Computed values

- YF3 (Pm-3m): HSEsol computed electronic band gap 9.3 eV
- fluorite-type silicon dioxide: non-SCC DFTB (tight binding) ΔE relative to P6222 1592 meV/atom
- NbW3Se8 (Pmm2), -3% biaxial strain in the (010) plane, other dimensions held: r2SCAN meta-GGA (remark: doubtful) average DOS within approximately ±0.4 eV of the Fermi level 0.275 states/eV per atom
- ScNbB<sub>2</sub> (Pmc2<sub>1</sub>): GGA-PBEsol average DOS within approximately ±0.4 eV of the Fermi level 0.527 states/eV per atom
- cesium silver indium chloride (Fm-3m), on the lattice of Cs2AgInBr6: r2SCAN meta-GGA electron band mass 0.32 m_0
- cupric chloride (Fm-3m): PBE+D3 (remark: doubtful: it includes the strain energy of another functional's geometry) ΔE relative to P21/c 416.4 meV/atom
- Ni<sub>4</sub>AgCuSn<sub>2</sub> (R-3m), +0.8% uniaxial strain along [1-100]: PET-OMat-S (machine-learned potential) atomic volume 14 Å3/atom
- ErNi4In (F-43m, #216): GGA-PBEsol ρ 10.35 g/cm3, average nearest-neighbor distance 2.578 Å, a 6.921 Å, ⟨d⟩ from the In site to its 16 NNs 2.900 Å [measured: a = 6.996 Å (MgCu4Sn type)]
- MoSSe (P63mc): GW (G₀W₀@PBE) (remark: doubtful) computed electronic band gap 1.0 eV [measured: MoSSe (P3m1): optical gap 1.68 eV (film, 1 layer, photoluminescence)]
- NaLaRu<sub>2</sub>O<sub>6</sub> (Amm2): GGA-PBE average DOS within approximately ±0.2 eV of the Fermi level 0.541 states/eV per atom, spin polarization near E<sub>F</sub> -3.21 %, maximum atom-resolved spin moment 0.455 μB
- Sb2S3 (Pnma): PET-OMAD-S+D3(BJ) (machine-learned potential) atomic volume 22 Å3/atom [measured: volume 24.22 Å³/atom (128 K, diffraction)]
- HfTiNbN<sub>3</sub> (Cmcm): MACE-MPA-0 (machine-learned potential) atomic volume 11 Å3/atom